{"formula": "portlandite CaH2O2", "xc": "PBE+D3(BJ)", "unit-cell parameter a [angstrom]": 3.588, "c [angstrom]": 4.773, "density ρ [g/cm^3]": 2.312, "mean distance to the closest neighbouring atom [angstrom]": 1.258, "mean spacing of neighbouring layers [angstrom]": 4.773, "observed": "a = 3.593, c = 4.909 Å (portlandite (CdI2 type), 299 K, X-ray diffraction), density = 2.24 g/cm³ (293 K)"}
{"formula": "Ge5STe4", "sg": "Cm", "xc": "PBE", "unit-cell parameter a [angstrom]": 7.593, "b lattice parameter [angstrom]": 4.151, "c [angstrom]": 16.97}
{"formula": "InCl", "sg": "Cmcm", "case": "Cd substituting for In, 25% Cd", "xc": "rVV10", "unit-cell parameter a [angstrom]": 4.418, "b lattice parameter [angstrom]": 12.14, "c [angstrom]": 4.139, "mean dopant–neighbour distance over the 5 closest atoms [angstrom]": 2.997, "lattice volume change on a per-atom basis [%]": -6.369}
{"formula": "gallium selenide (GaSe)", "sg": "P-6m2", "xc": "r2SCAN+D3(BJ)", "unit-cell parameter a [angstrom]": 3.755, "c [angstrom]": 16.05, "observed": "a = 3.755 Å (ε)"}
{"formula": "Hf1 S1 Se3 Ta1", "sg": "Cm", "xc": "PBE+D3(BJ)", "unit-cell parameter a [angstrom]": 13.53, "b lattice parameter [angstrom]": 3.534, "c [angstrom]": 6.144, "lattice parameter β (conventional cell) [degrees]": 117.0}
{"formula": "ordered Si0.5Ge0.5", "sg": "Pmna", "case": "-3% biaxial strain in the (001) plane", "xc": "PBEsol", "unit-cell parameter a [angstrom]": 3.813, "b lattice parameter [angstrom]": 7.626, "c [angstrom]": 5.681}
{"formula": "Al1 Nb1 O6 Pb2", "sg": "P4/mmm", "xc": "PBE", "unit-cell parameter a [angstrom]": 3.984, "c [angstrom]": 7.891}
{"formula": "AgTaS3", "sg": "Cmcm", "xc": "PBE", "unit-cell parameter a [angstrom]": 3.393, "b lattice parameter [angstrom]": 14.31, "c [angstrom]": 7.780, "observed": "a = 3.376, b = 14.061, c = 7.749 Å (diffraction, on the paper's own axes)"}
{"formula": "face-centered cubic cobalt", "xc": "PBE", "unit-cell parameter a [angstrom]": 3.514, "density ρ [g/cm^3]": 9.020, "mean distance to the closest neighbouring atom [angstrom]": 2.485, "minimum atomic pair distance r_min [angstrom]": 2.485, "observed": "a = 3.544 Å (γ (β), face-centered cubic), density = 8.8 g/cm³ (fcc, 298 K)"}
{"formula": "Al5GaN6", "sg": "P31m", "case": "Zn substituting for Al (site 2 of 2), 6.67% Zn", "xc": "LDA", "unit-cell parameter a [angstrom]": 5.377, "c [angstrom]": 5.017, "mean dopant–neighbour distance over the 4 closest atoms [angstrom]": 1.976, "lattice volume change on a per-atom basis [%]": 0.702}
{"formula": "ordered In0.5Ga0.5Se", "sg": "P4/mmm", "case": "Se-site I (next to 2 Ga and 4 In), substituted fraction x = 1/16", "xc": "r²SCAN", "unit-cell parameter a [angstrom]": 4.065, "c [angstrom]": 5.745, "mean dopant–neighbour distance over the 6 closest atoms [angstrom]": 3.035, "lattice volume change on a per-atom basis [%]": 3.040}
{"formula": "beta-quartz-type beryllium fluoride", "xc": "r²SCAN", "unit-cell parameter a [angstrom]": 4.864, "observed": "a = 4.9, c = 5.38 Å (diffraction)"}
{"formula": "Y3TlZnP4", "sg": "P-43m", "case": "Pb substituting for Tl, 1 in 4", "xc": "PBE", "unit-cell parameter a [angstrom]": 6.465, "mean dopant–neighbour distance over the 4 closest atoms [angstrom]": 2.988, "lattice volume change on a per-atom basis [%]": -1.038}
{"formula": "B1 Ga1 Sb2", "sg": "P3m1", "xc": "PBEsol", "unit-cell parameter a [angstrom]": 3.970, "c [angstrom]": 6.703}
{"formula": "Mg1 O6 Zn5", "sg": "P31m", "xc": "PBE", "unit-cell parameter a [angstrom]": 5.694, "c [angstrom]": 5.285, "density ρ [g/cm^3]": 5.004, "mean distance to the closest neighbouring atom [angstrom]": 1.996, "minimum atomic pair distance r_min [angstrom]": 1.984}
{"formula": "LiZnPTe4", "sg": "I-4", "xc": "PBEsol", "unit-cell parameter a [angstrom]": 6.507, "c [angstrom]": 9.958, "density ρ [g/cm^3]": 4.834, "mean distance to the closest neighbouring atom [angstrom]": 2.527, "average distance from Te to its 3 nearest neighbors [angstrom]": 2.606}